Compound & Symmetry & System & Theory & Volume [Å³/atom] & lab value \\
\hline
tungsten dioxide & Fm-3m & under biaxial strain of -1% in the (001) plane & PET-MAD-S 1.6 (machine-learned potential) & 9.5 & unstrained WO2 (P21/c): volume = 11.09 Å³/atom (diffraction) \\
Ca2RuRhN2 & Pmmm & - & GGA-PBEsol & 15.4 & - \\
Rb4H2O2BrCl & Pm & - & GGA-PBEsol & 24.6 & - \\
LaPtAs & I4_1md & under biaxial strain of +1.5% in the (110) plane & r²SCAN & 23.1 & - \\
Sr4Ga2Al & R-3m & - & GGA-PBEsol & 32.4 & - \\
Y6ZnHg3In2 & I4mm & - & PET-OMat-S (machine-learned potential) & 25.7 & - \\
Ti2MoSn & P4/mmm & - & optB86b-vdW & 17.1 & - \\
WTa2V3C3 & P3m1 & - & r2SCAN+SOC & 12.1 & - \\